DFT results

We ran r²SCAN on Ni2IrSi (I4/mcm) and found that its average volume per atom is 11.7 Å³/atom.
When Li2TiO3 (C2/m) is calculated with GGA-PBE, the average volume per atom is 9.0 Å³/atom. Experimentally, Li2TiO3 (C2/c) has a volume of 8.86 Å³/atom (diffraction).
When PbGd2Te4 (P2/m) is calculated with r2SCAN+rVV10, the average volume per atom is 35.9 Å³/atom.
We ran r2SCAN+U on MnMo2O7 (P63/m) and found that its maximum on-site magnetic moment is 4.19 μ_B, its saturation magnetization is 0.00 T and its min(E_non-FM) − EFM is -3 meV per magnetic atom.
We ran r2SCAN+rVV10 on CsVF6 (Cmc21) and found that its density is 3.41 g/cm3, its E_hull (compound itself excluded from the hull) is 30 meV per atom and its E_coh is 4.49 eV atom⁻¹.
When Tl2AgBS3 (R3) is calculated with HSE, the theoretical band gap is 2.69 eV.
We ran GGA-PBE on AlZrBO5 (C2/c) and found that its density is 4.70 g/cm3, its E_hull (compound itself excluded from the hull) is 93 meV per atom and its E_coh is 6.82 eV atom⁻¹.
We ran HSE on LuAc2ScO6 (P21/c) and found that its net spin moment is 0.00 μ_B/atom.
We ran r2SCAN+rVV10 on MgMn3Te4 (I-42m) and found that its average volume per atom is 29.8 Å³/atom.
When VBrF (I41md) is calculated with r2SCAN+U, the largest altermagnetic splitting between spin-up and spin-down bands is 0.15 eV, the average altermagnetic (AM) splitting of opposite-spin bands is 0.024 eV and the energy gain of the most stable altermagnetic configuration over the lowest non-altermagnetic one is 2.6 meV per magnetic atom.
We ran r²SCAN on K2GeSi (C2/c) and found that its average volume per atom is 31.9 Å³/atom.
When Li3U2N5 (Cmmm) is calculated with GGA-PBE, the average volume per atom is 13.2 Å³/atom.